DFT results

InGa2P3 [I-4m2], +1.5% biaxial strain parallel to (001) by PET-OMat-S (machine-learned potential) → mean atomic volume 23.0 A^3/atom
CdZrZn [P4/nmm] by PBEsol → mean atomic volume 18.9 A^3/atom
ZnHgSeTe [Cm] by PBEsol → mean atomic volume 28.3 A^3/atom
InAl4N3As2 [I-4m2] by LDA → mean atomic volume 14.8 A^3/atom
YMgGa [P63mc], at 4 GPa by r2SCAN+SOC → mean atomic volume 21.3 A^3/atom [experimental value: YMgGa (P-62m) at ambient pressure: volume 22.47 Å³/atom (293 K, diffraction)]
Ga3SbTe2 [P-3m1] by optB86b-vdW → mean atomic volume 24.8 A^3/atom
Si5C [Cm] by PBEsol → mean atomic volume 16.6 A^3/atom
B2 PdAl [Pm-3m] by LDA → mean atomic volume 13.8 A^3/atom
Ni2CuGa [P4/mmm] by r2SCAN+SOC → mean atomic volume 11.3 A^3/atom
Mg2ZrCu [P4/mmm] by LDA → mean atomic volume 17.5 A^3/atom
LiAuO2 [C2/m] by PBEsol+D3(BJ) → mean atomic volume 10.7 A^3/atom
Na2CaMgAs2 [P-4m2] by PET-OMat-S (machine-learned potential) → mean atomic volume 26.6 A^3/atom